DFT results

Calculations on RbKAu$_{2}$C$_{4}$ (space group P$\bar{4}$m2, #115) with TASK (remark: doubtful) yield a hole mass (harmonic mean over directions) of 0.690 m_e.
With HSE12, we obtain for Ti$_{2}$AgAl$_{3}$ (space group Cmmm, #65) a bulk modulus of 119 GPa.
Calculations on ScInTe$_{2}$ (space group C2/m, #12) with DFT-LDA yield a calculated band gap of 0.00 eV.
Calculations on RbNaSc$_{2}$S$_{4}$ (space group P$\bar{6}$m2, #187) with GGA-PBEsol yield an energy of formation of -1.79 eV/atom.
Calculations on Hg3ZnS3Se (space group Pm) with MACE-MPA-0 (machine-learned potential) yield a volume of 26.1 Å³/atom.
With HSE, we obtain for Ta$_{3}$Al$_{5}$ (space group Pmmm, #47) (remark: doubtful: it includes the strain energy of another functional's geometry) an energy of formation of -0.28 eV/atom.
Calculations on AlSi$_{3}$C$_{3}$N (space group Pm, #6) (with the lattice vectors of GaSi$_{3}$C$_{3}$N) with M08-HX yield a calculated band gap of 5.98 eV.
With PET-MAD-S 1.6 (machine-learned potential), we obtain for Cd$_{3}$Hg$_{2}$S$_{4}$Te (space group Imm2, #44) a lowest optical phonon at the zone centre (negative if imaginary) of 21.73 cm⁻¹.
With GGA-PBEsol, we obtain for Ba$_{2}$MnZn$_{2}$As$_{2}$O$_{2}$ (space group I4/mmm, #139) (+0.5% (001) biaxial strain) a density of states within about 0.2 eV of the Fermi level of 0.329 states/eV per atom, a spin polarisation near the Fermi level of -72.63 %, a largest spin moment on one atom of 3.882 μB, an energy relative to the unstrained cell of 0.019 meV/atom and a mean in-plane stress, positive in tension of 0.311 GPa.
With B3PW91, we obtain for AuS (gold monosulfide) (space group C2/m, #12) a calculated band gap of 1.77 eV.
Calculations on HgSb$_{2}$Se$_{2}$Cl$_{2}$ (space group C2/m, #12) (+2.4% biaxial (001) strain at constant perpendicular cell length) with r²SCAN yield an energy relative to the unstrained cell of 4.705 meV/atom and a mean in-plane stress, positive in tension of 0.985 GPa.
In experiments on SrO2 (I4/mmm), the density is 4.78 g/cm³. With r²SCAN, we obtain for SrO$_{2}$ (strontium dioxide) (space group Pna2$_{1}$, #33) a density of 4.500 g/cm³, a mean distance to the nearest neighbour of 1.845 Å, a lattice constant a of 7.406 Å, a lattice constant b of 3.755 Å, a lattice constant c of 6.349 Å and a mean distance from the Sr site to its 8 nearest neighbours of 2.560 Å.
Calculations on Rb2InScS4 (space group P2/m) (on the lattice of Rb2YScS4) with DD-RSH-CAM+SOC yield a calculated smallest direct gap of 3.136 eV.
Calculations on PtSnTe$_{3}$S (space group P3m1, #156) (+1% strain applied along the [11$\bar{2}$0] axis) with HSE06+D3(BJ) yield a calculated band gap of 0.00 eV.
With SCAN, we obtain for NbWRuC (space group P$\bar{6}$m2, #187) an energy of formation of -0.15 eV/atom.
Calculations on Zr$_{3}$NiO (space group Cmcm, #63) with r²SCAN yield a lattice constant a of 3.335 Å, a lattice constant b of 10.95 Å, a lattice constant c of 8.786 Å, a density of 7.215 g/cm³, a mean distance to the nearest neighbour of 2.366 Å and a mean distance from O to its 6 nearest neighbours of 2.297 Å.
With GGA-PBEsol, we obtain for Ba$_{2}$SrNa (space group Cmm2, #35) (with the lattice vectors of Ba$_{2}$SrCa) an electron-phonon coupling constant λ of 0.329 and an electrons' mean free path at 300 K of 5.811 nm.
With r²SCAN, we obtain for Cu$_{2}$GaBO$_{4}$ (space group I$\bar{4}$, #82) an energy of formation of -1.49 eV/atom.
With SevenNet-l3i5 (machine-learned potential), we obtain for KGaSnSeS$_{3}$ (space group P1, #1) an energy of formation of -0.73 eV/atom.
With PBEsol+DMFT, we obtain for Ru$_{2}$Si (space group Fm$\bar{3}$m, #225) (8 GPa) a largest lasting moment of a d shell in the paramagnet of 0.176 μB, a largest instantaneous moment of a d shell of 1.496 μB and a mass enhancement of the quasiparticles of 1.248.
With HISS, we obtain for RhLiCu$_{4}$ (space group F$\bar{4}$3m, #216) a density of states within about 0.2 eV of the Fermi level of 0.247 states/eV per atom, a shear modulus (Hill average) of 51.69 GPa, a Young's modulus (Hill average) of 134.7 GPa, an elastic constant C11 of 166.1 GPa, an elastic constant C12 of 87.58 GPa and an elastic constant C44 of 62.16 GPa.
Calculations on rocksalt vanadium monocarbide (space group Fm$\bar{3}$m, #225) (+2.25% shear, axes [110] and [001]) with HSE yield a density of states within about 0.2 eV of the Fermi level of 0.410 states/eV per atom, a mean Fermi velocity of 6.340 10⁵ m/s, an energy relative to the unstrained cell of 2.452 meV/atom and a shear stress of 4.322 GPa.
Calculations on MoB$_{2}$ (molybdenum diboride) (space group I4$_{1}$/amd, #141) (with the lattice vectors of TaB$_{2}$) with vdW-DF3-opt2 yield a density of states within about 0.2 eV of the Fermi level of 0.473 states/eV per atom.
Experimentally, unstrained ZnV2O6 (C2/m) has a highest zone-centre phonon of 914 cm⁻¹ (powder, Raman). Calculations on ZnV$_{2}$O$_{6}$ (zinc metavanadate) (space group C2, #5) (+3.6% shear, axes [010] and [001]) with GGA-PBEsol (remark: without LO-TO splitting) yield a top optical phonon of 985 cm-1.